crystal & symmetry & case & functional & remark & result & experiment \\
\hline
Al & P31m & neutral vacancy (site 3 of 4), calculated in a cell of 54 atoms & PBEsol & - & D(E) averaged from about 0.4 eV below to about 0.4 eV above E$_F$ 0.451 states/eV per atom & - \\
intermetallic LaAg$_8$Zn$_4$ & I4/mmm & Mg substituting for Ag (12-fold site), dopant: Mg, 6.25% & PBEsol & - & D(E) averaged from about 0.4 eV below to about 0.4 eV above E$_F$ 0.408 states/eV per atom & - \\
palladium copper oxide Pd$_3$CuO & Pm$\bar{3}$m & - & PBEsol & - & D(E) averaged from about 0.4 eV below to about 0.4 eV above E$_F$ 0.569 states/eV per atom & - \\
niobium molybdenum silicide Nb$_2$MoSi$_2$ & P4/mbm & Cr substituting for Mo, substitution level 1/6 & r²SCAN & - & D(E) averaged from about 0.4 eV below to about 0.4 eV above E$_F$ 0.581 states/eV per atom; spin polarization near the Fermi level 0.39 %; maximum spin magnetic moment on a single atom 2.879 Bohr magnetons & - \\
intermetallic Mo$_4$Ni$_3$ & P6/mmm & Cu substituting for Ni, dopant: Cu, 16.7% & HSE06 & doubtful: the cells may differ in a second way, such as a distortion that only some of them made, so their differences needn't come from the stated change & D(E) averaged from about 0.4 eV below to about 0.4 eV above E$_F$ 0.706 states/eV per atom & - \\
intermetallic MoIr$_7$ & Fm$\bar{3}$m & Pd substituting for Ir (next to 12 Ir), substitution level 1/28 & PBEsol & - & D(E) averaged from about 0.4 eV below to about 0.4 eV above E$_F$ 0.791 states/eV per atom & - \\
Cr3Ni5 & Cmmm & - & vdW-DF-C09 & doubtful & D(E) averaged from about 0.4 eV below to about 0.4 eV above E$_F$ 1.239 states/eV per atom; spin polarization near the Fermi level 33.44 %; maximum spin magnetic moment on a single atom 1.489 Bohr magnetons & - \\
intermetallic TaPd & P4/nmm & Sc substituting for Ta, substitution level 1/16 & HISS & - & D(E) averaged from about 0.4 eV below to about 0.4 eV above E$_F$ 0.329 states/eV per atom & - \\
tantalum chromium aluminum carbide Ta$_3$CrAl$_2$C$_2$ & P3m1 & neutral Cr antisite on the Al site (12-fold site), calculated in a cell of 32 atoms & BEEF-vdW & - & D(E) averaged from about 0.4 eV below to about 0.4 eV above E$_F$ 0.553 states/eV per atom; spin polarization near the Fermi level 4.00 %; total magnetization of the cell 2.41 Bohr magnetons; maximum spin magnetic moment on a single atom 2.470 Bohr magnetons & - \\
titanium molybdenum germanide TiMo$_2$Ge$_6$ & C222 & neutral Mo-site vacancy, calculated in a cell of 36 atoms & optB88-vdW & - & D(E) averaged from about 0.4 eV below to about 0.4 eV above E$_F$ 0.423 states/eV per atom & - \\
Ba5Ge2Bi & I4/mcm & - & r2SCAN+SOC & - & D(E) averaged from about 0.4 eV below to about 0.4 eV above E$_F$ 0.432 states/eV per atom & - \\
TaMoFe4 & P-3m1 & - & r²SCAN & - & D(E) averaged from about 0.4 eV below to about 0.4 eV above E$_F$ 0.987 states/eV per atom; spin polarization near the Fermi level -1.64 %; maximum spin magnetic moment on a single atom 2.363 Bohr magnetons & - \\
intermetallic PdIn & C2/m & Pb substituting for In (next to 5 In and 6 Pd), substitution level 1/15 & HISS & - & D(E) averaged from about 0.4 eV below to about 0.4 eV above E$_F$ 0.288 states/eV per atom & - \\
NiSiP$_2$ & P3m1 & Ge substituting for Si, substitution level 1/9 & PBEsol & - & D(E) averaged from about 0.4 eV below to about 0.4 eV above E$_F$ 0.365 states/eV per atom & - \\
titanium molybdenum carbide Ti$_2$Mo$_2$C$_3$ & R$\bar{3}$m & neutral Mo-site vacancy, calculated in a cell of 28 atoms & r²SCAN & - & D(E) averaged from about 0.4 eV below to about 0.4 eV above E$_F$ 0.362 states/eV per atom & - \\
intermetallic Pt$_7$Cu & Fm$\bar{3}$m & Ag substituting for Cu, substitution level 1/4 & PBEsol & - & D(E) averaged from about 0.4 eV below to about 0.4 eV above E$_F$ 1.170 states/eV per atom & - \\
zirconium aluminum nitride Zr$_3$AlN$_2$ & P6$_3$/mmc & - & LDA & - & D(E) averaged from about 0.4 eV below to about 0.4 eV above E$_F$ 0.462 states/eV per atom & - \\
zirconium nitride Zr$_3$N & R$\bar{3}$c & neutral N-site vacancy, calculated in a cell of 32 atoms & HISS & - & D(E) averaged from about 0.4 eV below to about 0.4 eV above E$_F$ 0.522 states/eV per atom & - \\
intermetallic Co$_5$Ag$_3$ & Cmmm & - & N12 & - & D(E) averaged from about 0.4 eV below to about 0.4 eV above E$_F$ 1.303 states/eV per atom; spin polarization near the Fermi level -77.87 %; maximum spin magnetic moment on a single atom 1.685 Bohr magnetons & - \\
intermetallic Pt$_5$GaBi & P4/mmm & As substituting for Bi, substitution level 1/4 & LDA (VWN) & - & D(E) averaged from about 0.4 eV below to about 0.4 eV above E$_F$ 0.381 states/eV per atom & - \\
calcium palladium zinc germanide Ca$_2$Pd$_4$ZnGe$_3$ & P$\bar{4}$m2 & Ag substituting for Pd (site 1 of 3), substitution level 1/16 & r²SCAN & - & D(E) averaged from about 0.4 eV below to about 0.4 eV above E$_F$ 0.469 states/eV per atom & - \\
intermetallic Pd$_5$Ag & P4/mmm & - & PBEsol & - & D(E) averaged from about 0.4 eV below to about 0.4 eV above E$_F$ 1.390 states/eV per atom & - \\
NiCu5Al2 & Fddd & Hg substituting for Al, 1 in 8 & PBEsol & - & D(E) averaged from about 0.4 eV below to about 0.4 eV above E$_F$ 0.378 states/eV per atom & - \\
titanium molybdenum niobium telluride TiMo$_2$NbTe$_8$ & Pmm2 & - & mBEEF & - & D(E) averaged from about 0.4 eV below to about 0.4 eV above E$_F$ 0.583 states/eV per atom & - \\
intermetallic MgYAu$_2$ & P6$_3$/mmc & Mn substituting for Mg, substitution level 1/8 & r²SCAN & - & D(E) averaged from about 0.4 eV below to about 0.4 eV above E$_F$ 0.508 states/eV per atom; spin polarization near the Fermi level 0.15 %; total magnetization of the cell 3.746 Bohr magnetons; maximum spin magnetic moment on a single atom 4.353 Bohr magnetons & - \\
CuAu-type NbIr & - & Rh substituting for Nb, dopant: Rh, 25% & OFR2 & - & D(E) averaged from about 0.4 eV below to about 0.4 eV above E$_F$ 0.570 states/eV per atom & - \\
vanadium molybdenum oxide VMoO$_5$ & P4/n & - & rVV10 & - & D(E) averaged from about 0.4 eV below to about 0.4 eV above E$_F$ 0.123 states/eV per atom; spin polarization near the Fermi level 44.85 %; maximum spin magnetic moment on a single atom 0.643 Bohr magnetons & ordered moment = 0.41 μB (for V, 2 K, neutron powder diffraction) \\
skutterudite LaOs$_4$As$_{12}$ & - & neutral As-site vacancy, calculated in a cell of 34 atoms & r²SCAN & - & D(E) averaged from about 0.4 eV below to about 0.4 eV above E$_F$ 0.174 states/eV per atom & - \\
CuAl2-type Ta$_2$Ni & I4/mcm & - & WC & - & D(E) averaged from about 0.4 eV below to about 0.4 eV above E$_F$ 0.931 states/eV per atom & - \\
intermetallic PtBi$_2$ & P$\bar{3}$m1 & - & MN12-SX & - & D(E) averaged from about 0.4 eV below to about 0.4 eV above E$_F$ 0.491 states/eV per atom & - \\
iron cobalt boride FeCoB & Ima2 & - & PBEsol & - & D(E) averaged from about 0.4 eV below to about 0.4 eV above E$_F$ 0.837 states/eV per atom; spin polarization near the Fermi level -33.10 %; maximum spin magnetic moment on a single atom 1.943 Bohr magnetons; E$_{mix}$ (ref. Fe$_2$B and Co$_2$B, both I4/mcm) -9.948 meV per atom & - \\
Ti3MnFe2 & P4/mmm & neutral Mn-on-Fe antisite, 24-atom cell & r²SCAN & doubtful & D(E) averaged from about 0.4 eV below to about 0.4 eV above E$_F$ 0.497 states/eV per atom; spin polarization near the Fermi level -51.82 %; maximum spin magnetic moment on a single atom 1.798 Bohr magnetons & - \\